First-principles data

Task: estimate the r2SCAN result for TaMnB4 (tantalum manganese boride) (P6/mmm).
Answer: net spin moment 0.48 μB/atom

Q: What does r²SCAN+rVV10 give for the Sr-Cd-Bi compound SrCdBi2 (I4/mmm)?
A: The net spin moment is 0.00 μB/atom.

Task: estimate the r²SCAN+rVV10 result for Cd2Tl2ICl5 (Imm2).
Answer: net spin moment 0.00 μB/atom

Q: What does r2SCAN give for the Mg-Ir-Pt compound Mg5Ir2Pt (I41/amd)?
A: The net spin moment is 0.00 μB/atom.

Q: What does r²SCAN+rVV10 give for Na2CaZn3As4 (sodium calcium zinc arsenide) (Imm2)?
A: The net spin moment is 0.00 μB/atom.

Task: estimate the r2SCAN result for MnFe4SiB2 (I4/mcm).
Answer: net spin moment 1.38 μB/atom
When MnFe4SiB2 (alloy, tetragonal Cr5B3 type, I4/mcm) is measured, the saturation moment per atom is 1.065 μB (5 K, SQUID magnetometry).

Task: estimate the r²SCAN+rVV10 result for NaAcTc2O6 (Pmma).
Answer: net spin moment 0.00 μB/atom

Task: estimate the r2SCAN result for FeCr3O8H4 (Cm).
Answer: net spin moment 0.25 μB/atom

Q: What does r2SCAN give for AuCsICl2 (I4/mmm)?
A: The net spin moment is 0.00 μB/atom.

Task: estimate the r2SCAN result for the Zr-Cu compound ZrCu (P4/nmm).
Answer: net spin moment 0.00 μB/atom

Task: estimate the r2SCAN result for Zr5Sn2Si (I4/mcm).
Answer: net spin moment 0.00 μB/atom

Q: What does HSE06 give for lithium aluminate (P63mc)?
A: The net spin moment is 0.00 μB/atom.

Task: estimate the r²SCAN+rVV10 result for nickel trifluoride (R-3).
Answer: net spin moment 0.25 μB/atom

Task: estimate the r2SCAN result for HgCdS2 (P-4m2).
Answer: net spin moment 0.00 μB/atom

Q: What does r²SCAN+rVV10 give for K2ThI6 (potassium thorium iodide) (P-31m)?
A: The net spin moment is 0.00 μB/atom.

Task: estimate the PBEsol result for La2Cd3Sn3 (R-3m).
Answer: net spin moment 0.00 μB/atom

Q: What does PBE give for K2SeO3 (P-3m1)?
A: The net spin moment is 0.00 μB/atom.

Q: What does HSE06 give for BaCaMo2O8 (I-4)?
A: The net spin moment is 0.00 μB/atom.

Task: estimate the r²SCAN+rVV10 result for NaBiFe2O5 (sodium bismuth iron oxide) (P4/mmm).
Answer: net spin moment 0.00 μB/atom

Task: estimate the r²SCAN+rVV10 result for Li3RhGe (R3m).
Answer: net spin moment 0.00 μB/atom

Q: What does HSE06 give for CsLuBiF7 (cesium lutetium bismuth fluoride) (Cmcm)?
A: The net spin moment is 0.00 μB/atom.

Q: What does PBE give for iron chromium sulfide (P-3m1)?
A: The net spin moment is 0.29 μB/atom.
In the lab, FeCr2S4 (spinel, Fd-3m) shows a saturation moment per atom of 0.214 μB.

Q: What does r²SCAN0 give for B4O4F4 (I4/mmm)?
A: The net spin moment is 0.00 μB/atom.

Q: What does r2SCAN give for Rb2CuF5 (rubidium copper fluoride) (P4/mmm)?
A: The net spin moment is 0.00 μB/atom.